{"compound": "K2AgF4", "space_group": "Cmmm", "method": "SevenNet-0 (machine-learned potential)", "remark": "without LO-TO splitting", "highest zone-center phonon [cm⁻¹]": 356}
{"compound": "BN", "space_group": "P-6m2", "experimental value": "BN (F-43m): volume 5.91 Å³/atom (diffraction)", "method": "rev-vdW-DF2", "volume [Å³ per atom]": 8.9}